With HSEsol, we obtain for tetragonal Zr2Ba3S7 in #136 a calculated band-gap energy of 1.48 eV. When Zr2Ba3S7 (P42/mnm) is measured, the band gap is 1.28 eV (single crystal, 295 K, photoluminescence peak).
Calculations on alpha-strontium orthophosphate in #166 with HSE06 yield an E_form of -3.01 eV atom⁻¹. In the lab, it shows a formation enthalpy of -980 kcal/mol (298 K).
With r²SCAN0, we obtain for B1 ytterbium arsenide a lattice constant a of 5.836 angstrom. When YbAs (Fm-3m) is measured, a = 5.698 Å (NaCl type).
With revPBE+D3, we obtain for C15 Ir2Lu a V/N of 17.0 Å^3/atom. As measured, it has a volume of 17.30 Å³/atom (diffraction).